Simulation summary

PBEsol run on radium gallium rhenium nitride (RaGaReN4) [No. 82] finished: strongest IR peak position = 859 cm-1, IR intensity of the strongest mode = 5772 km/mol per formula unit, volume-normalised total infrared band strength = 76.22 km/mol per Å³, fraction of the total IR intensity in the strongest line = 59 %, highest Γ-point phonon frequency without LO–TO splitting = 1057 cm-1
r2SCAN run on potassium strontium niobium oxide (KSrNbO4) [No. 129] finished: strongest IR peak position = 64 cm-1, IR intensity of the strongest mode = 4131 km/mol per formula unit, volume-normalised total infrared band strength = 88.68 km/mol per Å³, fraction of the total IR intensity in the strongest line = 45 %, highest Γ-point phonon frequency without LO–TO splitting = 804 cm-1
r2SCAN+D4 run on Ti(SCN)2Cl2 [No. 2] finished: strongest IR peak position = 2060 cm-1, IR intensity of the strongest mode = 12196 km/mol per formula unit, volume-normalised total infrared band strength = 89.87 km/mol per Å³, fraction of the total IR intensity in the strongest line = 74 %, highest Γ-point phonon frequency without LO–TO splitting = 2082 cm-1
PBEsol run on Ca4Ga2As2S3 [No. 166] finished: strongest IR peak position = 230 cm-1, IR intensity of the strongest mode = 2100 km/mol per formula unit, volume-normalised total infrared band strength = 19.66 km/mol per Å³, fraction of the total IR intensity in the strongest line = 43 %, highest Γ-point phonon frequency without LO–TO splitting = 323 cm-1
PBEsol run on lithium cobalt rhodium oxide (Li2CoRhO4) [No. 10] finished: strongest IR peak position = 520 cm-1, IR intensity of the strongest mode = 1026 km/mol per formula unit, volume-normalised total infrared band strength = 70.44 km/mol per Å³, fraction of the total IR intensity in the strongest line = 21 %, highest Γ-point phonon frequency without LO–TO splitting = 568 cm-1
r2SCAN+rVV10 run on PbTeI6 [No. 146] finished: strongest IR peak position = 141 cm-1, IR intensity of the strongest mode = 466 km/mol per formula unit, volume-normalised total infrared band strength = 3.66 km/mol per Å³, fraction of the total IR intensity in the strongest line = 38 %, highest Γ-point phonon frequency without LO–TO splitting = 153 cm-1
r2SCAN run on TaBO4 [No. 88] finished: strongest IR peak position = 787 cm-1, IR intensity of the strongest mode = 3524 km/mol per formula unit, volume-normalised total infrared band strength = 162.99 km/mol per Å³, fraction of the total IR intensity in the strongest line = 44 %, highest Γ-point phonon frequency without LO–TO splitting = 891 cm-1
r2SCAN run on barium titanium oxide (BaTiO3) [No. 100] finished: strongest IR peak position = 164 cm-1, IR intensity of the strongest mode = 3443 km/mol per formula unit, volume-normalised total infrared band strength = 129.57 km/mol per Å³, fraction of the total IR intensity in the strongest line = 41 %, highest Γ-point phonon frequency without LO–TO splitting = 741 cm-1 [experiment: BaTiO3 (P4mm): highest zone-centre phonon = 515 cm⁻¹ (single crystal, Raman)]
r2SCAN run on quartz-type BAsO4 [No. 152] finished: strongest IR peak position = 895 cm-1, IR intensity of the strongest mode = 2447 km/mol per formula unit, volume-normalised total infrared band strength = 90.45 km/mol per Å³, fraction of the total IR intensity in the strongest line = 44 %, highest Γ-point phonon frequency without LO–TO splitting = 1115 cm-1
r2SCAN run on SeO2 [Ama2] (remark: with a line 83% as strong at 691 cm⁻¹) finished: strongest IR peak position = 493 cm-1
r2SCAN run on Li2ZrF6 [P-31m] finished: strongest IR peak position = 320 cm-1, IR intensity of the strongest mode = 1094 km/mol per formula unit, volume-normalised total infrared band strength = 34.34 km/mol per Å³, fraction of the total IR intensity in the strongest line = 32 %, highest Γ-point phonon frequency without LO–TO splitting = 579 cm-1
r2SCAN+rVV10 run on CsLi2BAs2 [No. 139] finished: strongest IR peak position = 998 cm-1, IR intensity of the strongest mode = 2564 km/mol per formula unit, volume-normalised total infrared band strength = 28.90 km/mol per Å³, fraction of the total IR intensity in the strongest line = 62 %, highest Γ-point phonon frequency without LO–TO splitting = 998 cm-1
r2SCAN run on Ba2CaUO6 [P21/c] finished: strongest IR peak position = 517 cm-1, IR intensity of the strongest mode = 1422 km/mol per formula unit, volume-normalised total infrared band strength = 48.37 km/mol per Å³, fraction of the total IR intensity in the strongest line = 18 %, highest Γ-point phonon frequency without LO–TO splitting = 731 cm-1
PBEsol run on KBeSb [P63/mmc] finished: strongest IR peak position = 503 cm-1, IR intensity of the strongest mode = 636 km/mol per formula unit, volume-normalised total infrared band strength = 9.44 km/mol per Å³, fraction of the total IR intensity in the strongest line = 83 %, highest Γ-point phonon frequency without LO–TO splitting = 503 cm-1
PBEsol+U run on alpha-CrO(OH) [No. 160] finished: strongest IR peak position = 1219 cm-1, IR intensity of the strongest mode = 6933 km/mol per formula unit, volume-normalised total infrared band strength = 331.90 km/mol per Å³, fraction of the total IR intensity in the strongest line = 61 %, highest Γ-point phonon frequency without LO–TO splitting = 1247 cm-1
PBEsol run on sodium barium titanium sulfide (Na2BaTiS4) [No. 122] finished: strongest IR peak position = 425 cm-1, IR intensity of the strongest mode = 1154 km/mol per formula unit, volume-normalised total infrared band strength = 14.94 km/mol per Å³, fraction of the total IR intensity in the strongest line = 41 %, highest Γ-point phonon frequency without LO–TO splitting = 445 cm-1
r2SCAN+rVV10 run on MoO3·H2O [No. 4] finished: strongest IR peak position = 614 cm-1, IR intensity of the strongest mode = 2440 km/mol per formula unit, volume-normalised total infrared band strength = 143.32 km/mol per Å³, highest Γ-point phonon frequency without LO–TO splitting = 3683 cm-1